{"formula": "PdWP2", "sg": "P63/mmc, hexagonal", "xc": "LDA", "volume [Å³ per atom]": 15}
{"formula": "ordered Ba0.5Ca0.5AuSb", "sg": "P-3m1, trigonal", "xc": "LDA", "volume [Å³ per atom]": 26}
{"formula": "KGaGe", "sg": "P63/mmc, hexagonal", "xc": "r2SCAN+D3(BJ)", "volume [Å³ per atom]": 27}
{"formula": "Ba3GeS5", "sg": "P-43m", "xc": "MACE-MPA-0 (machine-learned potential)", "volume [Å³ per atom]": 33, "expt.": "Ba3GeS5 (Pnma): volume 27.49 Å³/atom (296 K, diffraction)"}
{"formula": "ordered Ga0.8Al0.2P0.8As0.2", "sg": "Imm2, orthorhombic", "case": "(010) in-plane biaxial strain of -0.8%", "xc": "BEEF-vdW", "volume [Å³ per atom]": 21}
{"formula": "TaSi4C5", "sg": "P3m1", "xc": "r²SCAN", "volume [Å³ per atom]": 11}
{"formula": "Ta4Au", "sg": "I4/m", "xc": "SOGGA11", "volume [Å³ per atom]": 18}
{"formula": "LaAlSeS", "sg": "Pm", "case": "-1.6% biaxial strain in the (001) plane", "xc": "r²SCAN", "volume [Å³ per atom]": 23}
{"formula": "TiMoVCrC2", "sg": "P4mm", "xc": "MACE-MPA-0 (machine-learned potential)", "volume [Å³ per atom]": 11}
{"formula": "InAl2BSb4", "sg": "P3m1, trigonal", "xc": "r²SCAN", "volume [Å³ per atom]": 28}
{"formula": "TiNiSi4", "sg": "P4/mmm, tetragonal", "case": "(100) in-plane biaxial strain of -0.8%", "xc": "SevenNet-0 (machine-learned potential)", "volume [Å³ per atom]": 15}
{"formula": "WO2", "sg": "Fm-3m, cubic", "xc": "optB88-vdW", "volume [Å³ per atom]": 10, "expt.": "WO2 (P21/c): volume 11.09 Å³/atom (diffraction)"}